Experiment gives I1 O3 Rb1 (R3m) an optical gap of 4.0 eV (at an unstated temperature).
Task: estimate the DFT (PBEsol) result for I1 O3 Rb1 [R3m].
Answer: calculated energy band gap 2.46 eV

Q: What does HSE06 hybrid DFT give for Al1 Ir7 [Fm-3m]?
A: The calculated energy band gap is 0.00 eV.

Q: What does HSE06 hybrid DFT give for cubic CaSiO3 perovskite [Pm-3m] (+4.5% biaxial strain in the (110) plane, other dimensions held)?
A: The calculated energy band gap is 4.36 eV.

Q: What does vdW-DF3-opt1 give for Cu1 Ga2 La1 Zn1 [I-4m2]?
A: The calculated energy band gap is 0.00 eV.

Q: What does HSE06+D3(BJ) give for Bi2 S4 Sr3 Te2 [R-3m]?
A: The calculated energy band gap is 1.35 eV.

Q: What does HSE06 hybrid DFT give for ordered In0.8Al0.2As [I-4m2] (lattice fixed to that of In4AlP5)?
A: The calculated energy band gap is 1.40 eV.

Q: What does HSE06 hybrid DFT give for Na2YBiO4 [P2/m]?
A: The calculated energy band gap is 3.11 eV.

Task: estimate the HSE06 hybrid DFT result for Al4 Hf1 Nb1 [F-43m].
Answer: calculated energy band gap 0.00 eV

Q: What does HSE06 hybrid DFT give for In3GaSe6 [R3]?
A: The calculated energy band gap is 0.00 eV.

Q: What does HISS+SOC give for L12 TaRh3 (-1.2% strain applied along the [001] axis)?
A: The calculated energy band gap is 0.00 eV.

Q: What does r2SCAN meta-GGA give for F1 Rb1 S2 Sn1 [P21/m]?
A: The calculated energy band gap is 2.42 eV.

Q: What does PBEsol+DMFT give for Ba2 S2 Te2 Ti1 [I4/mmm]?
A: The calculated energy band gap is 0.00 eV.

Q: What does r²SCAN+D3(BJ) give for Se1 Te5 Ti3 [P31m]?
A: The calculated energy band gap is 0.00 eV.

Q: What does r²SCAN+D4+SOC give for ZnAt2 [P42/nmc]?
A: The calculated energy band gap is 0.89 eV.

In experiments on Sn0.25Ge0.75S (Pnma), the band gap is 1.4 eV (nanostructure, diffuse reflectance).
Task: estimate the DFT-LDA result for ordered Sn0.25Ge0.75S [Pm].
Answer: calculated energy band gap 0.93 eV

Q: What does r2SCAN meta-GGA give for Cr2 Hf1 N1 [P4/nmm]?
A: The calculated energy band gap is 0.00 eV.